With HSE06+D3, we obtain for triclinic C4Br4S3 in P-1, #2 (under biaxial strain of +1.5% in the (010) plane, other dimensions fixed) an average nearest-neighbor distance ⟨d_NN⟩ of 1.706 Å, a shortest Br–neighbor distance in the first coordination shell of 1.849 Å and a distance from bromine to the furthest atom in its first coordination sphere of 2.206 Å.
Calculations on Cd2PbSiAs4 in I-42m with PET-MAD-S 1.6 (machine-learned potential) yield a softest optical mode frequency at q = 0 (negative if unstable) of 48.59 1/cm.
Calculations on monoclinic NbRu3O8 in C2/m, #12 with PBEsol yield a density of states within about 0.4 eV of the Fermi energy of 0.710 states/eV per atom.
Calculations on O1-NiO2 (ε_[1-100] = +0.8%, uniaxial) with optB88-vdW (remark: doubtful: it relaxed to a cell whose proportions differ from the given one's by over 8%) yield an average volume per atom of 10 A^3/atom.
Calculations on orthorhombic MgV2O5 in Cmcm, #63 with PBEsol yield a density of states within about 0.4 eV of the Fermi energy of 0.491 states/eV per atom, a spin polarization near E_F of 92.69 % and a maximum local spin moment of 1.020 Bohr magnetons.
With PET-OMat-S (machine-learned potential), we obtain for orthorhombic Al4GaNP4 in Imm2, #44 an average volume per atom of 19 A^3/atom.
With GLLB-SC, we obtain for triclinic Pb4H6Cl10Si4 in P-1, #2 (-3.6% uniaxial deformation along [100], cell otherwise fixed) a calculated electronic band gap of 3.3 eV.
Calculations on rhombohedral V2Mn3CoPb2 in R3m, #160 with r2SCAN yield a G_Hill of 82.32 GPa, a Hill Young's modulus E_H of 217.0 GPa, a C11 of 311.4 GPa, a C12 of 143.5 GPa, a C13 of 140.3 GPa and a C33 of 316.8 GPa.
With HSEsol, we obtain for tetragonal Rh5Ni3 in I-4m2, #119 (lattice parameters set to Co5Ni3 values) a calculated electronic band gap of 0.0 eV.
With PBEsol, we obtain for tetragonal Ba2Sc2O5 in P4/mmm, #123 (under an applied pressure of 9 GPa) an effective mass of electrons of 0.67 m₀.
With r2SCAN, we obtain for Hg5Mg2Te7 in R-3m an average volume per atom of 28 A^3/atom.
With B3PW91, we obtain for rhombohedral ordered Si0.375Ge0.625 in R3m, #160 (under biaxial strain of +3% in the (0001) plane, other dimensions fixed) a calculated smallest valence-to-conduction band gap at the same k-point of 1.004 eV.
With r2SCAN, we obtain for Ag5CuO2Te in P4/mmm (remark: doubtful: it relaxed to a cell whose proportions differ from the given one's by over 8%) a density of states within about 0.2 eV of the Fermi energy of 0.088 states/eV per atom.
When PtAl (P213) is measured, the band gap is 0 eV (cubic chiral B20 (FeSi type), metallic, no gap). Calculations on B20 PtAl in P213 with LDA yield a calculated electronic band gap of 0.0 eV.
Calculations on monoclinic HfW3C2N2 in C2/m, #12 with PET-OMat-S (machine-learned potential) yield a G_Hill of 178.6 GPa, a Hill Young's modulus E_H of 449.2 GPa, a Poisson's ratio (Hill) of 0.258, a polycrystalline longitudinal sound velocity of 6.084 km s⁻¹, a polycrystalline transverse sound velocity of 3.477 km s⁻¹ and a Debye temperature from elastic constants of 517.4 K.
Calculations on K2HfRuO6 in Fm-3m with PBEsol (remark: doubtful) yield a polycrystalline longitudinal sound velocity of 7.285 km s⁻¹, a polycrystalline transverse sound velocity of 4.213 km s⁻¹ and a Debye temperature from elastic constants of 600.3 K.
Calculations on cubic RhIn2 in Fm-3m, #225 with HSE06 yield an E_form of -0.4 eV/atom.
Calculations on SrHfSe3 in I4/mcm with HSE06 yield a calculated electronic band gap of 1.5 eV.
Calculations on monoclinic TiNiCu2 in P2_1/m, #11 with HSE06 yield an average volume per atom of 13 A^3/atom.
Calculations on InGa3Al4N2Sb6 in Cm with SevenNet-0 (machine-learned potential) (remark: without LO-TO splitting) yield a maximum zone-center phonon frequency (no LO-TO splitting) of 402 1/cm.
With PBEsol+SOC, we obtain for hexagonal CePd2Zn3 in P6/mmm, #191 a net magnetic moment μ of 0.1 Bohr magnetons per atom.
Measurements on MgCu2SnS4 (I-42m) find a band gap of 1.6 eV. With mBJ, we obtain for stannite MgCu2SnS4 a calculated smallest valence-to-conduction band gap at the same k-point of 0.782 eV.
Calculations on 1T-Gd2CCl2 in P-3m1, #164 with HSE06+D3(BJ) (remark: doubtful: it includes the strain energy of another functional's geometry) yield an E_form of -1.7 eV/atom.
Calculations on In3Ga5As8 in R3m with HSE06 yield a calculated electronic band gap of 0.6 eV.
Calculations on NbMo7 in P4/mmm (at 10 GPa) with MACE-MPA-0 (machine-learned potential) yield an average volume per atom of 16 A^3/atom.
With PBEsol, we obtain for orthorhombic Bi2O2S in Pnnm, #58 (biaxially strained by +1% in the (100) plane) a ΔE vs. the undeformed cell of 1.475 meV atom⁻¹ and an average of the two in-plane principal stresses (tension taken as positive) of 1.542 GPa.
Calculations on Ti4C3O in Cmmm with HSE06 yield a calculated electronic band gap of 0.0 eV.
Calculations on monoclinic Pt6Mn5Fe in C2/m, #12 with r2SCAN (remark: not the ground state) yield a net magnetic moment μ of 2.1 Bohr magnetons per atom.
With HSE06, we obtain for orthorhombic CuInSbTe4 in Imma, #74 a density of states within about 0.4 eV of the Fermi energy of 0.379 states/eV per atom.
With PBEsol, we obtain for Mo3Ru4Co in Cmm2 a density of states within about 0.2 eV of the Fermi energy of 0.928 states/eV per atom, a G_Hill of 128.9 GPa, a Hill Young's modulus E_H of 338.0 GPa, a Poisson's ratio (Hill) of 0.311, a polycrystalline longitudinal sound velocity of 6.439 km s⁻¹ and a polycrystalline transverse sound velocity of 3.372 km s⁻¹.
Calculations on trigonal Ti3PO2 in P-3m1, #164 with OFR2 yield a calculated electronic band gap of 0.0 eV.
Calculations on trigonal Mo2CrS2Se4 in P3m1, #156 with LDA (remark: not the ground state; doubtful: it includes the strain energy of another functional's geometry) yield an E_form of -0.7 eV/atom.